Calculated properties

1. tetragonal AlBeKAs2 [I-4m2]: HSE06 calculated energy gap 1.86 eV
2. monoclinic ULi3F6 [P2_1/m]: r2SCAN+U (remark: the magnetic order is undecided) maximum atomic magnetic moment μ_max 2.60 μB, magnetic polarization J 0.33 T, energetic preference for ferromagnetism over the lowest-lying alternative ordering 0.0 meV per magnetic atom
3. tetragonal SnNb2ZrH6 [I4/mmm]: r2SCAN calculated energy gap 0.00 eV
4. tetragonal AlLiGe2P4 [I-4]: HSE06 ΔEf -0.35 eV atom⁻¹
5. B3AsSe2 [R3m]: r2SCAN+rVV10 average volume per atom 15.4 Å³/atom
6. monoclinic PtPdOs2Zr2Hf2Sb4(13-1) [C2]: r2SCAN (remark: may be polar) specific surface energy 1.81 J/m²
7. rhombohedral Pb2TeI2 [R-3m]: HSE06 with spin-orbit coupling where it matters, over all directions effective mass of electrons 0.20 m0
8. tetragonal V2ZnK2O7(001) [P4_2/mnm]: r2SCAN+rVV10 ionisation energy 4.47 eV
9. tetragonal CuCsO2 [I4_1/amd]: r2SCAN+U net spin moment 0.00 μB per atom
10. triclinic In2Sc4PdCaNa10O16 [P-1]: HSE06 calculated energy gap 4.03 eV
11. rhombohedral IrBa6Sb [R3]: r2SCAN calculated energy gap 0.00 eV
12. orthorhombic Al3Hf2 [Fdd2]: r2SCAN bulk modulus B 122 GPa
13. triclinic InCsSb3As [P1], temperature: 600, bands: hse06, carriers: electrons, doping: 19: strained cells' levels (r2SCAN, without spin-orbit coupling) electron DP constant 1.8 eV
14. SiC [Pbca]: r2SCAN net spin moment 0.00 μB per atom
15. delafossite CuRhO2 [R-3m]: r2SCANh net spin moment 0.00 μB per atom
16. orthorhombic As2Te3 [Pnma]: HSE06+D3 average volume per atom 27.1 Å³/atom [measured: As2Te3 (C2/m): volume = 28.45 Å³/atom (diffraction)]
17. tetragonal Au2Na4O [P4/nmm]: r2SCAN net spin moment 0.00 μB per atom
18. PaOs2 [C2221]: r2SCAN ΔEf -0.32 eV atom⁻¹
19. monoclinic Mo3Ta2Lu2Ca3O20 [C2/c]: HSE06 calculated energy gap 4.76 eV
20. tetragonal Ta2InO4F3 [P4mm]: r2SCAN average volume per atom 15.9 Å³/atom
21. hexagonal Mo3Ga4BeMg3O16 [P6_3mc], treated as non-magnetic: HSE06 calculated energy gap 3.15 eV
22. cubic Al4Co8Fe3Ti [Pm-3m]: r2SCAN average volume per atom 11.6 Å³/atom
23. monoclinic Ba2SbO6As [Cc]: HSE06 average volume per atom 20.0 Å³/atom
24. cubic NbAlBa2O6 [Fm-3m]: Meep, on r2SCAN with the gap of HSE06 wire-grid extinction ratio (ER) at λ = 193 nm 18.0 dB, transmittance of the wire-grid polariser at a wavelength of 193 nm 29 %
25. cubic Mg3N2, wavelength: 589: HSE06 with independent particles, at 589 nm HSE06 refractive index at 589 nm (for photon energies below the direct gap) 2.20, birefringence Δn at 589 nm from the HSE06 band structure (for a photon energy below the direct gap) 0.000
26. CuNi4O5 [C2/m]: r2SCAN+U average volume per atom 9.2 Å³/atom
27. hexagonal NiMn3Sb4 [P6_3/mmc]: r2SCAN net spin moment 1.34 μB per atom
28. chalcopyrite InCuS2: r2SCAN net spin moment 0.00 μB per atom
29. HgGe5Si2SbAs [Imm2]: HSEsol ΔEf 0.06 eV atom⁻¹
30. trigonal SnCu2BaTe4 [P3_121]: r2SCAN+rVV10 average volume per atom 31.9 Å³/atom
31. AgBi4Te2 [R3m]: r2SCAN+rVV10 mass per unit volume 8.92 g/cm^3, energy relative to competing phases 44 meV atom⁻¹, atomisation energy per atom 2.71 eV atom⁻¹, DOS at the Fermi level 0.111 per eV per atom
32. orthorhombic KB3Se5 [P2_12_12]: r2SCAN high-frequency dielectric constant ε∞ (r2SCAN) 4.31